{"compound": "N2NiSn", "space_group": "#156", "method": "DFT-PBE", "mean atomic volume [Å^3/atom]": 13.1}
{"compound": "Ni2PdPtSi4", "space_group": "#6", "method": "DFT-PBE", "mean atomic volume [Å^3/atom]": 13.8}
{"compound": "AlB4Hf", "space_group": "#47", "method": "PET-OMat-S (machine-learned potential)", "mean atomic volume [Å^3/atom]": 9.3}
{"compound": "O4SiZr", "space_group": "#65", "method": "SevenNet-l3i5+D3(BJ) (machine-learned potential)", "mean atomic volume [Å^3/atom]": 10.5, "experimental value": "O4SiZr (I41/amd): volume 10.94 Å³/atom (diffraction)"}
{"compound": "CGe5Pb2Si4", "space_group": "#156", "system": "at a pressure of 1.5 GPa", "method": "rVV10", "mean atomic volume [Å^3/atom]": 22.1}
{"compound": "AgAuCu2", "space_group": "#25", "system": "(001) biaxial strain, ε = +1%", "method": "EAM (force field)", "mean atomic volume [Å^3/atom]": 14.8}
{"compound": "TiW3N2", "space_group": "Imm2", "method": "DFT (r2SCAN)", "mean atomic volume [Å^3/atom]": 12.0}
{"compound": "AgP2Ta", "space_group": "#166", "method": "DFT-PBE", "mean atomic volume [Å^3/atom]": 17.6}
{"compound": "LuNbSe6", "space_group": "#6", "method": "PBE+D3(BJ)", "mean atomic volume [Å^3/atom]": 22.2}
{"compound": "RhRu", "space_group": "#10", "method": "DFT-PBE", "mean atomic volume [Å^3/atom]": 13.9}
{"compound": "GeSiTi", "space_group": "#43", "system": "uniaxial strain ∥ [010]: +1.5%", "method": "MACE-MPA-0 (machine-learned potential)", "mean atomic volume [Å^3/atom]": 15.1}
{"compound": "S3W", "space_group": "#191", "system": "at a pressure of 4 GPa", "method": "DFT-PBEsol", "mean atomic volume [Å^3/atom]": 26.0}